Formula & Space group & System & Theory & Remark & Result & experimental value \\
\hline
D03 Fe$_3$Co & - & dilute Sb impurity & r²SCAN & - & dissolution energy of antimony 0.65 eV; Sb solution enthalpy at saturation 0.69 eV; change in crystal volume on incorporating a single antimony impurity 9.0 Å^3 & - \\
cubic HfPd$_3$ & Pm$\bar{3}$m & - & r²SCAN & - & ΔH$_f$ -0.9 eV per atom & HfPd3 (P63/mmc): formation enthalpy = -354 kJ/mol (powder, direct synthesis calorimetry) \\
tetragonal KNaPrNbO$_5$ & P4/nmm & U: 5, valence: 3 & r2SCAN+U, with Pr³⁺ and U = 5 eV & - & top of the occupied 4f states (r2SCAN+U) -1.2 eV; energy position of the first unoccupied 4f state from r²SCAN+U 4.7 eV & - \\
tetragonal AgHg$_2$AlSe$_4$ & I$\bar{4}$2m & - & an optimally tuned hybrid (PBE-based) & - & tuned short-range exact-exchange mixing parameter 30.9 %; spatial spread of the Wannier orbital on which the hybrid functional is tuned 3.77 Å² & - \\
CdGa2Se2 & R-3m & - & rev-vdW-DF2 & - & total magnetic moment per atom 0.0 μB per atom & - \\
Cu2MnTe2 & P-3m1 & elements: metals & r²SCAN & relaxed again into space group P2/c & lowest antisite pair formation energy 0.34 eV & - \\
CsAsTe2 & P21/c & - & r2SCAN+rVV10 & - & volume per atom 38 Å^3/atom & - \\
(20$\bar{2}$1)-oriented MAX-phase Ti$_2$GaC surface & - & - & PBEsol & - & surface energy per unit area 2.3 J/m2 & - \\
tetragonal PrZnAsO & P4/nmm & - & r2SCAN+rVV10 & - & ρ 6.69 g/cm3; E$_{hull}$ (compound itself excluded from the hull) -109 meV atom⁻¹ & - \\
(001)-oriented orthorhombic Y$_4$Ni$_3$Ge surface & Pmm2 & NSP calculation & r²SCAN & - & surface energy per unit area 0.9 J/m2 & - \\
MnCo & Pm-3m & - & r²SCAN & - & bulk modulus B$_0$ 206 GPa & - \\
Sc2FeIr5B2 & P4/mbm & (100) surface & r²SCAN & - & surface energy per unit area 2.6 J/m2 & - \\
(CS2)(S12) & R-3m & - & HSE06 & - & theoretical E$_g$ (direct) 3.50 eV & - \\
orthorhombic Mo$_2$O$_5$ & Pmmn & - & r2SCAN+U & - & overpotential for water oxidation to O₂ 0.83 V; Gibbs free energy change for converting adsorbed OH to adsorbed O 1.50 eV; absolute deviation of the OH* → O* reaction free energy from 1.6 eV 0.10 eV & - \\
cubic La$_2$Rh$_6$P & Fm$\bar{3}$m & - & r²SCAN & - & ρ 9.91 g/cm3; E$_{hull}$ (compound itself excluded from the hull) -4 meV atom⁻¹; E$_{coh}$ per atom 5.67 eV per atom; density of states at the Fermi level 0.92 per eV per atom & - \\
Fe8Al & R-3 & (10-11) surface, slab: large & r²SCAN & - & F adsorption energy (r2SCAN) -1.594 eV & - \\
C6ON4 & P21/c & - & r2SCAN+rVV10 & - & total magnetic moment per atom 0.0 μB per atom & - \\
hexagonal Hf$_6$FeGa$_2$ & P$\bar{6}$2m & - & r²SCAN & - & shear modulus of elasticity 58 GPa; E 150 GPa & - \\
tetragonal La$_4$SiO$_2$ & I4/mmm & - & r²SCAN & - & ΔH$_f$ -1.9 eV per atom & - \\
2H-AgCoO2 & P63/mmc & - & r2SCAN+U+rVV10 & - & theoretical E$_g$ (direct) 2.39 eV & - \\
trigonal Sr$_3$ZnTa$_2$O$_9$ & P$\bar{3}$m1 & - & HSE06 & - & theoretical E$_g$ (direct) 5.29 eV & - \\
(0001)-oriented trigonal BiAlTeO$_6$ surface & P312 & - & r²SCAN & may be polar & surface energy per unit area 2.4 J/m2 & - \\
orthorhombic Ca$_2$InN & Cmcm & neutral In vacancy defect, In-rich & PBEsol & - & E$_{form}$ 1.3 eV & - \\
double perovskite LiLa$_2$RuO$_6$ & - & - & r²SCAN & - & ΔH$_f$ -2.7 eV per atom & - \\
rhombohedral Bi$_6$PuO$_{12}$ & R$\bar{3}$ & - & r²SCAN & - & shear modulus of elasticity 27 GPa; E 72 GPa & - \\
orthorhombic Mg$_5$Pd$_6$Si & Cmmm & - & r²SCAN & - & ΔH$_f$ -0.7 eV per atom & - \\
monoclinic Fe$_2$V$_4$O$_{13}$ & P2$_1$/c & - & r2SCAN+U & - & maximum local moment m$_{max}$ 4.00 μ_B; magnetization 0.00 T; E(lowest non-FM order) − E(FM) -6 meV per magnetic atom & - \\
(10$\bar{1}$7)-oriented rhombohedral La$_2$OSeF$_2$ surface & R$\bar{3}$m & - & r²SCAN & - & surface energy per unit area 0.6 J/m2 & - \\
triclinic Sr$_3$Ga$_4$O$_9$ & P$\bar{1}$ & - & a fit to the RPA's screening (on r2SCAN's bands) & - & reciprocal screening length 1.36 Å⁻¹ & - \\
Y3GeO7 & C2221 & - & HSE06 & - & theoretical E$_g$ (direct) 1.64 eV & - \\
Ni2AsTe2 & P63/mmc & (0001) surface & RPBE & on (0001), next to Ni and Te & E$_{TS}$ for H$_2$ dissociation in RPBE 2.07 eV; E$_{ads}$(dissociated H$_2$, adjacent fragments, RPBE) 2.03 eV & - \\
orthorhombic TaAlGe & Fdd2 & - & r²SCAN & - & shear modulus of elasticity 101 GPa; E 249 GPa & - \\